{"compound": "cubic TaMn2", "space_group": "Fd-3m, no. 227", "system": "spin-restricted", "method": "DFT-PBE", "bulk modulus K [GPa]": 260}
{"compound": "monoclinic RbCrCl3", "space_group": "C2/c, no. 15", "method": "r2SCAN+rVV10", "formation energy per atom [eV per atom]": -1.84}
{"compound": "orthorhombic MnSiN2", "space_group": "Pna21, no. 33", "method": "DFT-HSE06", "calculated minimum vertical gap between the valence and conduction bands [eV]": 4.35}
{"compound": "TiFe", "space_group": "Pm-3m", "experiment": "density = 6.5 g/cm³ (CsCl type)", "method": "DFT-PBE", "crystal density [g/cc]": 6.68, "energy relative to the most stable decomposition products [meV/atom]": -124, "atomization energy per atom [eV per atom]": 5.52, "D(E_F) [per eV per atom]": 0.23}
{"compound": "orthorhombic TlHgF3", "space_group": "Pnma, no. 62", "method": "r2SCAN+rVV10", "crystal density [g/cc]": 8.76, "energy relative to the most stable decomposition products [meV/atom]": 32, "atomization energy per atom [eV per atom]": 2.90}
{"compound": "monoclinic CrTi2VO8", "space_group": "C2, no. 5", "method": "DFT-r2SCAN", "maximum local moment m_max [μ_B]": 2.27, "magnetisation μ_0M [T]": 0.00, "energetic preference for ferromagnetism over the lowest-lying alternative ordering [meV per magnetic atom]": -14}
{"compound": "Na3CuF5", "space_group": "C2/c", "method": "DFT-r2SCAN", "remark": "the magnetic order is undecided", "maximum local moment m_max [μ_B]": 0.74, "magnetisation μ_0M [T]": 0.10, "energetic preference for ferromagnetism over the lowest-lying alternative ordering [meV per magnetic atom]": 0.0}
{"compound": "rhombohedral Mn2GeRuO6", "space_group": "R3, no. 146", "method": "PBE+U", "crystal density [g/cc]": 5.63, "D(E_F) [per eV per atom]": 0.24}
{"compound": "tetragonal NaCu3S2", "space_group": "P-42m, no. 111", "method": "DFT-PBEsol", "crystal density [g/cc]": 3.76}
{"compound": "orthorhombic BeScAlS4", "space_group": "Pnma, no. 62", "method": "r2SCANh", "calculated energy band gap [eV]": 2.60}
{"compound": "cubic perovskite BaZrO3", "experiment": "band gap = 5.0 eV (perovskite, powder, optical spectroscopy)", "method": "DFT-PBEsol", "calculated energy band gap [eV]": 3.17}
{"compound": "wurtzite-stannite Cu2HgSiS4", "method": "DFT-r2SCAN", "modulus of rigidity (G) [GPa]": 30, "Young modulus [GPa]": 81}